Computed values

- Zr3Ti2Zn [P4/mmm]: DFT (PBEsol) (remark: without LO-TO splitting) highest-frequency Γ mode without LO–TO splitting 229 cm-1
- K3Au3P2 [R-3m]: MACE-MPA-0 (machine-learned potential) (remark: doubtful: it relaxed to a cell whose proportions differ from the given one's by over 8%) lowest zone-centre optic mode frequency (negative when imaginary) 18.28 cm-1
- W2CSi [Pmn21]: MACE-MPA-0 (machine-learned potential) (remark: without LO-TO splitting) highest-frequency Γ mode without LO–TO splitting 554 cm-1
- MgNiO2 [Pmmm]: HSE06 hybrid DFT longest center-to-vertex distance in the Mg coordination polyhedron 2.092 angstrom
- CsRbK2Au2Bi2 [Pm]: r2SCAN meta-GGA formation energy per atom -0.52 eV atom⁻¹
- ordered ScSe0.5Te0.5 [P63/mmc]: r2SCAN meta-GGA basal-plane resistivity due to electron-phonon scattering at 300 K 52.24 μΩ-cm, c-axis resistivity due to electron-phonon scattering at 300 K 25.95 μΩ-cm, λ_e-ph 0.310, 300 K electron mean free path 6.210 nm
- InSiCN [P3m1]: TM formation energy per atom -0.12 eV atom⁻¹
- AuAs [P21/m], lattice fixed to that of AuSb: PET-OMat-S (machine-learned potential) lowest zone-centre optic mode frequency (negative when imaginary) 54.58 cm-1
- CaZnAuAl [Cmc21]: r2SCAN meta-GGA mass per unit volume 6.932 g/cc, average nearest-neighbor distance 2.721 angstrom, lattice constant a 4.413 angstrom, b 10.12 angstrom, cell parameter along the c axis 7.071 angstrom, mean Zn-site bond distance (CN = 12) 3.046 angstrom
- SnGe2C [R3m], (0001) biaxial strain, ε = -2%: HSE06 hybrid DFT DOS within ~0.2 eV of E_F 0.021 states/eV per atom
- YLuV2Se8 [I-4], (001) biaxial strain, ε = -0.75%: r2SCAN meta-GGA strain energy 0.866 meV/atom, ⟨σ_∥⟩ (tension positive) -0.747 GPa
- RaAs2O6 [P-31m]: r2SCAN meta-GGA (remark: without LO-TO splitting) highest-frequency Γ mode without LO–TO splitting 745 cm-1
- anatase TiO2 [I41/amd]: HSE06 hybrid DFT atomic volume 11.3 Å3/atom; vs observed: volume 11.36 Å³/atom (diffraction)
- ZrNbSn [I4/mmm], (110) biaxial strain, ε = +3%: MACE-MPA-0 (machine-learned potential) strain energy 37.18 meV/atom, ⟨σ_∥⟩ (tension positive) 8.661 GPa
- RbMgH2F [P4/mmm]: DFT (PBEsol) hole effective mass m_h* harmonically averaged over directions 0.608 m_e, Voigt–Reuss–Hill shear modulus 35.67 GPa, Hill-averaged Young's modulus 84.68 GPa, elastic stiffness c11 70.93 GPa, elastic stiffness c12 25.34 GPa
- MoZn2Ga [P4/mmm]: r2SCAN meta-GGA (remark: without LO-TO splitting) highest-frequency Γ mode without LO–TO splitting 247 cm-1
- HfSc2Mn3Ge3 [Amm2]: PET-OMat-S (machine-learned potential) atomic volume 16.3 Å3/atom
- Tl2Se5 [I4/m]: PET-OMAD-S (machine-learned potential) atomic volume 27.8 Å3/atom
- CsLiNiF6 [P312]: PET-OMAD-S (machine-learned potential) atomic volume 16.2 Å3/atom
- MgTlF3 [Pm-3m]: r2SCAN meta-GGA lattice constant a 4.080 angstrom, mass per unit volume 6.984 g/cc, average nearest-neighbor distance 2.209 angstrom, average distance from Mg to its 6 nearest neighbors 2.040 angstrom
- GePTe3 [R-3], (0001) biaxial strain, ε = -3%: r²SCAN+D3(BJ) (remark: doubtful: it relaxed to a cell whose proportions differ from the given one's by over 8%) atomic volume 31.5 Å3/atom
- Cd3SnTe4 [I-42m]: DFT (PBEsol) lattice constant a 6.656 angstrom, cell parameter along the c axis 13.27 angstrom, mass per unit volume 5.458 g/cc, average nearest-neighbor distance 2.849 angstrom
- wurtzite ZnSe [P63mc], (11-20) biaxial strain, ε = -1%: mBJ calculated minimum direct energy gap 2.894 eV; vs observed: unstrained ZnSe (wurtzite, P63mc): band gap 2.83 eV (300 K)
- YNbO4 [P2/c]: mTASK calculated minimum direct energy gap 4.841 eV; vs observed: YNbO4 (C2/c): band gap 4.4 eV (transmittance)
- GaBiTeSe [Cm]: optB86b-vdW (remark: doubtful: the gap is so narrow that the bands may be inverted) average electron effective mass 0.15 m_e
- AlRuGa [Cmcm], on the lattice of MgRuGa: HSEsol (remark: doubtful: the average over energy may be far from the value at the Fermi level itself, and can even change the other way) DOS within ~0.2 eV of E_F 0.112 states/eV per atom
- MgHg6Se6Te [R3m]: DFT (PBEsol) atomic volume 29.4 Å3/atom
- AlN [F-43m], under uniaxial strain of +0.75% in the [111] direction: PET-OMat-S (machine-learned potential) atomic volume 10.7 Å3/atom; vs observed: unstrained AlN (P63mc): volume 10.43 Å³/atom (diffraction)
- RuAl2 [Fddd], uniaxial [010] strain of +1.5%, laterally clamped: HSE06 hybrid DFT lowest zone-centre optic mode frequency (negative when imaginary) 133.5 cm-1
- Li2HgSnSeTe3 [Cm], under uniaxial strain of +0.8% in the [010] direction: HLE16 calculated minimum direct energy gap 1.001 eV
- ordered Al0.5In0.5P [Pmn21]: DFT (PBEsol) atomic volume 22.7 Å3/atom
- AgSn4 [I4/mmm]: r2SCAN meta-GGA formation energy per atom 0.21 eV atom⁻¹